DFT results

Within r2SCAN+rVV10, P₈S₃ [R3] is found to have a calculated Kane energy parameter of the lowest vertical band-to-band transition of 0.27 eV. Li₆UO₆ [R3̄m] was studied in DFT (r2SCAN), where its optical dielectric constant equals 3.04, its frequency of the lowest-lying optical mode equals 42 cm⁻¹, its highest zone-centre vibrational frequency including the LO shift equals 737 cm⁻¹ and its Pekar factor 1/ε_∞ − 1/ε_0 equals 0.178. Within anisotropic Eliashberg theory in PBEsol, LiMg₂Zr [P4/mmm] is found to have an anisotropic Eliashberg T_c of 2.9 K. In experiments on ZrFe2 (Fd-3m), the net moment is 1.05 μB/atom (at 4.2 K). C15 ZrFe₂ [Fd3̄m] was studied in DFT-PBE, where its total magnetic moment per atom equals 1.02 μ_B/atom. Within DFT (r2SCAN), ScTaNi2Si2 [Pmn21] is found to have a formation energy of -0.79 eV atom⁻¹. Si4CH3Cl [P3] was studied in a calculation of effective masses (r2SCAN on HSE06+D3's structure, without spin-orbit coupling), where its maximum eigenvalue of the hole effective-mass tensor equals 31.04 m0, its splitting between the top two valence bands at the VBM equals 0.00 eV, its minimum interband spacing to the next-higher band over near-edge electron states equals 0.74 eV and its minimum VB1–VB2 splitting over states near the VBM equals 0.00 eV. RbHTeO₃ [P1] was studied in DFT (r2SCAN), where its mean atomic volume equals 18.7 A^3/atom. CaCoGe₂ [Cmcm] was studied in PBEsol with the coupling to phonons, where its electronic specific heat coefficient γ equals 8.91 mJ/(mol K²).